At the DFT-PBEsol level, B20 NiSi [P213] shows an electronic DOS in a window of about ±0.4 eV centered on the Fermi energy of 0.359 states/eV per atom.

According to GFN1-xTB (tight binding), B on a lattice site in diamond-cubic germanium [Fd$\bar{3}$m] (1 out of 32) has an electronic DOS in a window of about ±0.4 eV centered on the Fermi energy of 0.179 states/eV per atom.

According to DFT-PBE, TiMo2ReS8 [Pmm2] has an electronic DOS in a window of about ±0.4 eV centered on the Fermi energy of 0.440 states/eV per atom.

At the DFT (LDA) level, a neutral Mo monovacancy in NbMoSe$_3$Te [P3m1] (24-site supercell) shows an electronic DOS in a window of about ±0.4 eV centered on the Fermi energy of 0.836 states/eV per atom.

According to DFT-r2SCAN, As substituting for Te in Pt2S2SeTe [Pm] (25% As) has an electronic DOS in a window of about ±0.4 eV centered on the Fermi energy of 0.183 states/eV per atom.

According to rVV10, a neutral Si monovacancy (next to 5 Si and 5 W) in ordered WGe$_{0.5}$Si$_{1.5}$ [Amm2] (36-site supercell) has an electronic DOS in a window of about ±0.4 eV centered on the Fermi energy of 0.297 states/eV per atom.

According to AM05, Ta3W3Al2 [R32] (remark: doubtful) has an electronic DOS in a window of about ±0.4 eV centered on the Fermi energy of 0.736 states/eV per atom.

According to RPBE+D3, Cd on the Al site in LiAlSi [P4/nmm] (Cd doping level: 12.5%) has an electronic DOS in a window of about ±0.4 eV centered on the Fermi energy of 0.183 states/eV per atom.

According to DFT-r2SCAN, a two-dimensional (2D) nanosheet of TaS$_2$ (tantalum disulfide) (remark: doubtful) has an electronic DOS in a window of about ±0.4 eV centered on the Fermi energy of 0.600 states/eV per atom.

At the DFT-PBE level, Hf2Au [I4/mmm] (under -0.75% of biaxial strain in the (001) plane) shows an electronic DOS in a window of about ±0.4 eV centered on the Fermi energy of 0.475 states/eV per atom.

According to RPBE, Ni (nickel) [Fm$\bar{3}$m] has an electronic DOS in a window of about ±0.4 eV centered on the Fermi energy of 1.558 states/eV per atom, a DOS spin polarization near E$_F$ of -69.48 % and a maximum local spin moment of 0.695 Bohr magnetons. Experimentally, it has an ordered moment of 0.62 μB (for Ni, neutron scattering).

At the optB88-vdW level, a neutral Pt monovacancy in IrPt [R$\bar{3}$m] (32-site supercell) shows an electronic DOS in a window of about ±0.4 eV centered on the Fermi energy of 1.247 states/eV per atom.